As measured, Bi1.5In0.5Se3 (alloy, R-3m) has a band gap of 0.6 eV (film, optical). When bismuth indium selenide (Bi3InSe6) in Cm is calculated with HSE06+D3(BJ), the theoretical maximum bandgap in the neighbourhood of the Fermi energy is 0.782 eV and the theoretical ε(lowest unoccupied) − ε(highest occupied) is 0.782 eV. When calcium silver tin sulfide (CaAg2SnS4) in I-42m is calculated with hybrid DFT (HSE06), the theoretical maximum bandgap in the neighbourhood of the Fermi energy is 2.116 eV and the theoretical ε(lowest unoccupied) − ε(highest occupied) is 2.116 eV. When half-Heusler RhScTe is calculated with HISS, the theoretical maximum bandgap in the neighbourhood of the Fermi energy is 1.204 eV and the theoretical ε(lowest unoccupied) − ε(highest occupied) is 1.204 eV. Experiment gives undoped Cu2ZnGeSe4 (tetragonal) a band gap of 1.63 eV. We ran hybrid DFT (HSE06) on a Mn(Zn) center in stannite CZGSe (1 of 4 replaced) and found that its theoretical maximum bandgap in the neighbourhood of the Fermi energy is 0.839 eV, its theoretical ε(lowest unoccupied) − ε(highest occupied) is 0.839 eV, its net magnetic moment of the simulation cell (spin only) is 5 μ_B and its largest atomic spin magnetic moment is 4.454 μ_B. We ran hybrid DFT (HSE06) on a Ti(Sn) center in K2NiF4-type barium orthostannate (1 of 5 replaced) and found that its theoretical maximum bandgap in the neighbourhood of the Fermi energy is 4.747 eV and its theoretical ε(lowest unoccupied) − ε(highest occupied) is 4.747 eV. We ran hybrid DFT (HSE06) on LuO6Ra2Sb in Fm-3m and found that its theoretical maximum bandgap in the neighbourhood of the Fermi energy is 5.063 eV and its theoretical ε(lowest unoccupied) − ε(highest occupied) is 5.063 eV. When cesium manganese hydride (Cs3MnH5) in I4/mcm is calculated with hybrid DFT (HSE06), the theoretical maximum bandgap in the neighbourhood of the Fermi energy is 3.301 eV, the theoretical ε(lowest unoccupied) − ε(highest occupied) is 3.301 eV and the largest atomic spin magnetic moment is 3.846 μ_B. We ran hybrid DFT (HSE06) on a P(Ga)⁰ center (next to 3 As and 1 P) in As3Ga5InP3 in Pmm2 (24-atom supercell) and found that its theoretical maximum bandgap in the neighbourhood of the Fermi energy is 0.478 eV and its theoretical ε(lowest unoccupied) − ε(highest occupied) is 0.048 eV. As measured, undoped AlAs (cubic, F-43m) has a band gap of 2.16 eV (indirect). We ran r2SCANh on Ni substituting for Al in zinc-blende AlAs in F-43m (1 in 16) and found that its theoretical maximum bandgap in the neighbourhood of the Fermi energy is 0.944 eV, its theoretical ε(lowest unoccupied) − ε(highest occupied) is 0.742 eV, its net magnetic moment of the simulation cell (spin only) is 3 μ_B and its largest atomic spin magnetic moment is 1.423 μ_B. We ran DFT (r2SCAN) on Mo4SSe2Te5 in P3m1 and found that its theoretical maximum bandgap in the neighbourhood of the Fermi energy is 0.205 eV and its theoretical ε(lowest unoccupied) − ε(highest occupied) is 0.205 eV. When Hf substituting for Zr in SrZrTeO6 in P312 (1 in 6) is calculated with HISS, the theoretical maximum bandgap in the neighbourhood of the Fermi energy is 5.750 eV and the theoretical ε(lowest unoccupied) − ε(highest occupied) is 5.750 eV. We ran hybrid DFT (HSE06) on Hg substituting for Cd (site 3 of 8) in Cd4SSe3 in P3m1 (1 in 24) and found that its theoretical maximum bandgap in the neighbourhood of the Fermi energy is 1.478 eV and its theoretical ε(lowest unoccupied) − ε(highest occupied) is 1.478 eV.